* wolframite-type MgMoO4: hybrid DFT (HSE06) computed minimum direct band gap 3.94 eV; vs measured: MgMoO4 (C2/m): optical gap = 4.97 eV (the energy at which the edge's Urbach tails converge, from 100 to 500 K, by optical absorption, on a single crystal)
* antifluorite Mg2Ge: hybrid DFT (HSE06) computed minimum direct band gap 1.79 eV, computed band gap including spin-orbit coupling 0.44 eV; vs measured: smallest direct gap = 1.64 eV, band gap = 0.57 eV (optical indirect gap)
* Zn5SeS4 (space group I-4): hybrid DFT (HSE06) computed minimum direct band gap 3.21 eV, computed band gap including spin-orbit coupling 3.15 eV
* Ba2CaO3 (space group P-3m1): hybrid DFT (HSE06) computed minimum direct band gap 3.79 eV
* BaAg2SnS4 (space group I222): hybrid DFT (HSE06) computed minimum direct band gap 1.87 eV, computed band gap including spin-orbit coupling 1.32 eV; vs measured: band gap = 1.88 eV (orthorhombic, single crystal)
* CsSc(SeO3)2 (space group P63): hybrid DFT (HSE06) computed minimum direct band gap 5.85 eV; vs measured: CsSc(SeO3)2 (Pnma): optical gap = 5.2 eV (298 K, UV-vis diffuse reflectance)
* LiAgGa2Te4 (space group I-4): hybrid DFT (HSE06) computed minimum direct band gap 1.91 eV, computed band gap including spin-orbit coupling 1.66 eV, ρ 5.23 g/cc, E_compound − E_competing phases -1 meV/atom
* LaSiO3F (space group P-62c): hybrid DFT (HSE06) computed minimum direct band gap 7.44 eV, computed band gap including spin-orbit coupling 7.33 eV, ρ 4.92 g/cc, E_compound − E_competing phases 4 meV/atom
* Mn3Nb6O11 (space group P-3m1): hybrid DFT (HSE06) computed minimum direct band gap 1.67 eV
* RbNbO(AsO4)Cl (space group P4/nmm): hybrid DFT (HSE06) computed minimum direct band gap 4.75 eV
* orthorhombic TbVO3: hybrid DFT (HSE06) (remark: 4f levels left out) computed minimum direct band gap 2.80 eV, computed band gap including spin-orbit coupling 2.78 eV
* In6WO12 (space group R-3): HSEsol computed minimum direct band gap 3.83 eV, computed band gap including spin-orbit coupling 3.83 eV, ρ 7.77 g/cc, E_compound − E_competing phases 12 meV/atom
* Rb2MoO4 (space group Pnma): hybrid DFT (HSE06) computed minimum direct band gap 6.17 eV, computed band gap including spin-orbit coupling 6.17 eV, ρ 3.63 g/cc, E_compound − E_competing phases -167 meV/atom; vs measured: density = 3.831 g/cm³ (II, orthorhombic, Pmcn setting, X-ray powder diffraction)
* Ca4Al6CrO16 (space group I-4): hybrid DFT (HSE06) computed minimum direct band gap 4.42 eV, ρ 2.60 g/cc, E_compound − E_competing phases -4 meV/atom
* AgIn3P2Te2 (space group P-4m2): hybrid DFT (HSE06) computed minimum direct band gap 0.68 eV, computed band gap including spin-orbit coupling 0.53 eV
* InI (space group Cmcm): hybrid DFT (HSE06) computed minimum direct band gap 1.64 eV, computed band gap including spin-orbit coupling 1.56 eV
* GaO (space group Imm2): hybrid DFT (HSE06) computed minimum direct band gap 2.83 eV, computed band gap including spin-orbit coupling 2.81 eV
* RbLa2CuW4O16 (space group P1): hybrid DFT (HSE06) computed minimum direct band gap 3.29 eV, computed band gap including spin-orbit coupling 3.15 eV, ρ 6.76 g/cc, E_compound − E_competing phases 35 meV/atom
* Ni(C2H3N)2Br2·4H2O (space group P21/c): hybrid DFT (HSE06) computed minimum direct band gap 5.53 eV
* double perovskite Sr2CaMoO6: hybrid DFT (HSE06) computed minimum direct band gap 3.83 eV, computed band gap including spin-orbit coupling 3.78 eV; vs measured: optical gap = 2.7 eV (at room temperature, from the onset of optical absorption), band gap = 2.7 eV (powder, diffuse reflectance)
* La2MgGeO6 (space group R-3): hybrid DFT (HSE06) computed minimum direct band gap 6.12 eV, computed band gap including spin-orbit coupling 6.00 eV
* Cd5OS4 (space group I-4m2): hybrid DFT (HSE06) computed minimum direct band gap 1.72 eV, computed band gap including spin-orbit coupling 1.70 eV, ρ 5.04 g/cc, E_compound − E_competing phases 40 meV/atom
* SmSb3Se6 (space group P21/m): hybrid DFT (HSE06) (remark: 4f levels left out) computed minimum direct band gap 1.13 eV, computed band gap including spin-orbit coupling 1.00 eV
* ordered W0.75Mo0.25S2 (space group P-6m2): hybrid DFT (HSE06) computed minimum direct band gap 1.85 eV; vs measured: W0.75Mo0.25S2 (alloy, P63/mmc): band gap = 2.27 eV (1 layer, 300 K, scanning tunnelling spectroscopy)